{"formula": "ordered AgGaTe1.5S0.5", "sg": "C2", "xc": "hybrid DFT (HSE06)", "calculated band gap E_g [eV]": 1.43}
{"formula": "CaInN", "sg": "P4/nmm", "xc": "DFT (r2SCAN)", "ρ_calc [g/cm3]": 5.12, "decomposition energy (negative if stable) [meV atom⁻¹]": 63, "energy of cohesion [eV per atom]": 3.78, "Fermi-level density of states [per eV per atom]": 0.12}
{"formula": "molybdenum mononitride (MoN)", "sg": "P63/mmc", "xc": "DFT (PBEsol)", "bulk modulus B [GPa]": 384, "measured": "MoN (P63mc): bulk modulus = 345 GPa (powder, synchrotron X-ray diffraction in a diamond anvil cell)"}
{"formula": "Mn4Ta2O9", "sg": "P-3c1", "case": "V_O^0", "xc": "r2SCAN+U", "change in total supercell magnetisation on introducing a vacancy [Bohr magnetons]": 0.00}